Calculations on Zr₂N₂ClBr [Pmm2] (-0.8% (001) biaxial strain) with MACE-MPA-0+D3(BJ) (machine-learned potential) yield a volume of 20.5 Å3/atom.

Calculations on wurtzite indium monoarsenide [P6₃mc] with DFT (r2SCAN) (remark: doubtful: the gap is so narrow that the bands may be crossed or inverted) yield a calculated band-gap energy of 0.13 eV. When InAs (wurtzite, P63mc) is measured, the band gap is 0.48 eV (nanostructure, 10 K, polarized photocurrent spectroscopy).